First-principles data

| compound | functional | K_0 [GPa] | observed |
|---|---|---|---|
| rhombohedral GeTe | revPBE | 26 | bulk modulus 35 GPa (synchrotron powder XRD in a diamond anvil cell) |